Simulation summary

In2Na2SiS6 in Cc / PBE0 / calculated least direct gap: 4.20 eV; vs experiment: band gap = 3.27 eV (monoclinic)
Ag5CsTe3 in P4_2/mnm / PBEsol / lattice constant a: 14.485 Å / lattice constant c: 4.494 Å; vs experiment: a = 14.672, c = 4.601 Å (diffraction)
C in Fd-3m / revPBE+D3 (remark: without LO-TO splitting) / highest zone-center phonon: 1314 cm⁻¹; vs experiment: highest zone-centre phonon = 1332 cm⁻¹ (diamond, single crystal, Raman)
D03 trimanganese silicide / BEEF-vdW / spin moment of Mn: 2.62 μB; vs experiment: ordered moment = 1.7 μB (DO3, for Mn, B site, neutron diffraction)
cubic zirconium tungstate in P2_13 / r2SCAN / isotropic shear modulus: 32.3 GPa / isotropic Young's modulus: 87.5 GPa / isotropic Poisson's ratio: 0.353 / elastic constant C11: 155 GPa / elastic constant C12: 72.0 GPa / elastic constant C13: 72.0 GPa; vs experiment: C11 = 127.6 GPa (alpha, cubic, single crystal, 300 K, pulse-echo ultrasound), C12 = 75.5 GPa (0 K, resonant ultrasound)
delafossite silver indium oxide in R-3m / vdW-DF2 / volume: 16.3 Å³ per atom; vs experiment: volume = 14.63 Å³/atom (diffraction)
VOCl (vanadium(III) oxychloride) in Pmmn / BLYP (remark: it relaxed far from the starting structure) / lattice constant a: 3.409 Å / lattice constant b: 3.780 Å / lattice constant c: 13.654 Å; vs experiment: a = 3.78, b = 3.3, c = 7.91 Å (orthorhombic layered oxyhalide (FeOCl type), on the paper's own axes)
wulfenite (lead molybdate) / BLYP / electronic permittivity: 4.85